Calculated properties

Crystal  Space group  Case  Theory  Remark  Calculated band gap Eg [eV]  measured
CdSbAlS4  I-4, tetragonal  P = 3 GPa  WC  doubtful: the gap is so narrow that the bands may be crossed or inverted  0.09  -
SnSi4C5  P3m1, trigonal  +1.5% equibiaxial strain in (0001), other strain components zero  vdW-DF-C09  -  0.90  -
anatase-type stannic oxide  -  -  DFT (r2SCAN)  -  1.94  SnO2 (P42/mnm): band gap = 3.6 eV (bulk)
Ga3Al2As5 (gallium aluminum arsenide)  I-4m2, tetragonal  -  WC  -  0.72  Al0.40Ga0.60As (alloy, F-43m): band gap = 1.92 eV (film, 296 K, band-edge photoluminescence peak energy, composition by AES)
HfGe3O8  Immm, orthorhombic  -  hybrid DFT (HSE06)  -  3.56  -
Zn2STe  R3m, rhombohedral  +0.75% uniaxial deformation along [0001]  hybrid DFT (HSE06)  -  1.21  unstrained ZnS0.5Te0.5 (alloy): band gap = 2.36 eV
AlGa2N3  P3m1  -  HSE06@PBE  -  3.63  AlGa2N3 (alloy, P63mc): band gap = 4.09 eV (film, photoluminescence peak)
WReS4  Cm  -  DFT (LDA)  -  0.00  -
T1-phase sodium niobium oxide  -  -  DFT (PBEsol)  -  1.79  NaNbO3 (Pbcm): band gap = 3.4 eV (photoconductivity)
SnPtSe2S2  -  isolated sheet, under an in-plane biaxial strain of +3%  HSE06@PBE  -  1.64  -
Sb2AlAs3  I-4m2  -  DFT (LDA)  -  0.00  -
Pb3HfZrO7 (lead hafnium zirconium oxide)  I4mm, tetragonal  -  LAK  -  2.41  -
Ni2SSe  P4mm  -  HSE03  -  0.00  -
hawleyite (cadmium(II) sulfide)  -  +1% uniaxial deformation along [111]  DFT (PBE)  -  1.01  unstrained CdS (cubic, F-43m): band gap = 2.5 eV (direct)
CoSe  P63/mmc  -2.4% uniaxial strain along [0001]  DFT (LDA)  -  0.00  -
NbAsBr  P3m1, trigonal  constrained to the NbPBr lattice  rev-vdW-DF2  -  0.00  -
MgY2GeO6  P4/mmm, tetragonal  -  revPBE  -  2.79  -
K2NaBiF6  P4/mmm  at 6 GPa  revTPSS  -  3.29  -
CuBiSCl2  Cmcm, orthorhombic  -  DFT (r2SCAN)  -  0.79  band gap = 1.44 eV (polycrystal, optical transmission)
PbMg3Se2Te2  Cm  on the lattice of PbCd3Se2Te2  DFT (PBEsol)  -  1.60  -
yttrium(III) oxide  P6/mmm, hexagonal  initially P-62m  HSE06@PBE  -  3.60  Y2O3 (cubic, Ia-3): band gap = 5.6 eV
W3MoS3Se5  Cm  +1.6% biaxial strain in the (100) plane  HSE06@PBE  -  1.12  -
zincblende boron arsenide  -  -  PBE0  -  2.60  band gap = 1.83 eV (zincblende, single crystal, UV-Vis transmission)
HfSnC2 (hafnium tin carbide)  Cm, monoclinic  -  HSE06@PBE  -  2.63  -
Cd5S3Se2  R3m, rhombohedral  +3% equibiaxial strain in (0001), other strain components zero  HSEsol  -  1.50  -
beta-quartz germanium oxide  -  P = 4 GPa  PBE0@PBE  -  6.24  GeO2 (rutile, P42/mnm) at ambient pressure: band gap = 4.68 eV
Cd6ZnSeTe6  Cm  -  DFT (r2SCAN)  -  1.11  -
molybdenum dibromide dioxide  -  isolated sheet, under an in-plane biaxial strain of -0.5%  optB88-vdW  -  0.70  -
4H-CdI2  P63mc  -  DFT (LDA)  -  2.08  band gap = 3.47 eV (an indirect gap, at an unstated temperature, from the absorption edge)
AlN  F-43m  +2% biaxial strain in the (111) plane  GW (G0W0@PBE)  -  4.50  unstrained AlN (zinc blende, F-43m): band gap = 5.34 eV (indirect)
TaNbO5  P21/m  -  DFT (PBEsol)  -  2.14  -
Hf2Ni3Si4 (hafnium nickel silicide)  Cmce, orthorhombic  +3% equibiaxial strain in (001), other strain components zero  PW91  -  0.00  -